Simulation summary

monoclinic CaSi<sub>2</sub>O<sub>5</sub> by vdW-DF2, Reuss's bound, as under hydrostatic pressure → K<sub>0</sub> 150 GPa [experimental value: bulk modulus 178.2 GPa (single crystal, single-crystal X-ray diffraction to 5.9 GPa)]
ReB4 (space group P63/mmc) by B3LYP, Reuss's bound, as under hydrostatic pressure → K<sub>0</sub> 301 GPa
titanite (CaTiSiO<sub>5</sub>) (space group C2/c) by rev-vdW-DF2, Reuss's bound, as under hydrostatic pressure → K<sub>0</sub> 124 GPa [experimental value: bulk modulus 131.4 GPa (titanite structure, A2/a, isothermal, high-pressure phase, fit to data above 3.6 GPa, K' fixed at 4, high-pressure X-ray diffraction)]
TiOCl (space group Pmmn) by optB88-vdW → K<sub>0</sub> 42 GPa [experimental value: bulk modulus 31 GPa (orthorhombic layered oxyhalide, ambient-pressure phase, 300 K, synchrotron x-ray powder diffraction)]
Mg10Si3O14(OH)4 (space group Pnn2) by BLYP → K<sub>0</sub> 131 GPa [experimental value: Mg10Si3O14(OH)4 (superhydrous phase B, Pnnm): bulk modulus 132 GPa (300 K)]
FeOCl (space group Pmmn) by r²SCAN0 → K<sub>0</sub> 33 GPa [experimental value: bulk modulus 45 GPa (FeOCl type, 6 K, XRD equation of state)]
rutile MgF<sub>2</sub> (space group P4<sub>2</sub>/mnm) by revTPSS → K<sub>0</sub> 96 GPa [experimental value: bulk modulus 101.9 GPa (adiabatic)]
smithsonite (ZnCO3) (space group R-3c) by r²SCAN, Reuss's bound, as under hydrostatic pressure → K<sub>0</sub> 138 GPa [experimental value: bulk modulus 124 GPa (compression equation of state)]
NaBH<sub>4</sub> (space group P4<sub>2</sub>/nmc) by revPBE → K<sub>0</sub> 15 GPa [experimental value: bulk modulus 22.2 GPa (tetragonal)]
Ta<sub>2</sub>AlC MAX phase (space group P6<sub>3</sub>/mmc) by vdW-DF-cx → K<sub>0</sub> 204 GPa [experimental value: bulk modulus 251 GPa (MAX phase)]
A15 Cr<sub>3</sub>Si by revPBE+D3 → K<sub>0</sub> 271 GPa
CoP3 (space group Im-3) by revTPSS → K<sub>0</sub> 159 GPa [experimental value: bulk modulus 152 GPa (skutterudite)]
fluorite EuF<sub>2</sub> by PBEsol → K<sub>0</sub> 76 GPa [experimental value: bulk modulus 64.4 GPa (fluorite, single crystal, 300 K, adiabatic, from single-crystal constants, ultrasonic pulse)]
rhombohedral Bi2Se3 (space group R-3m) by MS2, Reuss's bound, as under hydrostatic pressure → K<sub>0</sub> 15 GPa [experimental value: bulk modulus 32.9 GPa (powder, equation-of-state fit)]
NZP-type RbTi<sub>2</sub>(PO<sub>4</sub>)<sub>3</sub> by PET-MAD, Reuss's bound at 300 K, on a structure that the potential relaxed and DFT didn't → K<sub>0</sub> 111 GPa [experimental value: bulk modulus 104 GPa (R-3c, single crystal, high-pressure single-crystal XRD)]
calcite CaCO<sub>3</sub> (space group R-3c) by SCAN, Reuss's bound, as under hydrostatic pressure → K<sub>0</sub> 81 GPa [experimental value: bulk modulus 69 GPa (calcite, 298 K)]
B2 TmZn by r²SCAN0 → K<sub>0</sub> 73 GPa [experimental value: bulk modulus 70.7 GPa (300 K)]
xenotime TmPO<sub>4</sub> by BLYP → K<sub>0</sub> 135 GPa [experimental value: bulk modulus 144 GPa (zircon, 300 K, high-pressure XRD)]
matlockite-type BaClF (space group P4/nmm) by vdW-DF2 → K<sub>0</sub> 43 GPa [experimental value: bulk modulus 45 GPa (powder, high-pressure X-ray diffraction)]
cubic SrCl<sub>2</sub> by vdW-DF3-opt2 → K<sub>0</sub> 39 GPa [experimental value: bulk modulus 37.88 GPa (fluorite, single crystal, 300 K, adiabatic, resonance)]
cubic PbF<sub>2</sub> by r²SCANh → K<sub>0</sub> 78 GPa [experimental value: bulk modulus 63 GPa (cubic, 296 K, adiabatic)]
Li<sub>2</sub>O (space group Fm-3m) by vdW-DF2 → K<sub>0</sub> 80 GPa [experimental value: bulk modulus 90 GPa (anti-fluorite)]
YB<sub>6</sub> (space group Pm-3m) by HSE06+D3 → K<sub>0</sub> 188 GPa [experimental value: bulk modulus 165.9 GPa (cubic CaB6-type, 300 K, synchrotron X-ray diffraction in diamond anvil cell)]
monoclinic As<sub>2</sub>Te<sub>3</sub> by r²SCAN+D4, Reuss's bound, as under hydrostatic pressure → K<sub>0</sub> 21 GPa [experimental value: bulk modulus 24 GPa (powder, high-pressure X-ray diffraction)]
B2 TlBr by AM05 → K<sub>0</sub> 22 GPa [experimental value: bulk modulus 22.43 GPa (CsCl type, single crystal, 300 K, adiabatic, ultrasonic pulse)]
CsCl-type CsI by vdW-DF-cx → K<sub>0</sub> 13 GPa [experimental value: bulk modulus 12.9 GPa (cesium chloride, single crystal, from stiffness constants)]
δ-NbN by BEEF-vdW → K<sub>0</sub> 300 GPa [experimental value: bulk modulus 319 GPa (on a polycrystal)]
K<sub>2</sub>Mg(CO<sub>3</sub>)<sub>2</sub> (space group R-3m) by HSEsol → K<sub>0</sub> 62 GPa [experimental value: bulk modulus 57 GPa (single crystal, synchrotron single-crystal XRD in a diamond-anvil cell)]
NaCl-type YbS by r²SCAN, Reuss's bound at 300 K → K<sub>0</sub> 65 GPa [experimental value: bulk modulus 74 GPa]
LaPO4 (space group P21/c) by r²SCAN → K<sub>0</sub> 117 GPa [experimental value: bulk modulus 125 GPa (single crystal, high-pressure single-crystal X-ray diffraction)]
BeAl2O4 (space group Pnma) by HSE06+D3 → K<sub>0</sub> 247 GPa [experimental value: bulk modulus 240 GPa (chrysoberyl, single crystal, 298 K, adiabatic)]
geikielite (MgTiO<sub>3</sub>) by optB88-vdW, under hydrostatic pressure → K<sub>0</sub> 167 GPa [experimental value: bulk modulus 161 GPa (single crystal, high-pressure single-crystal X-ray diffraction)]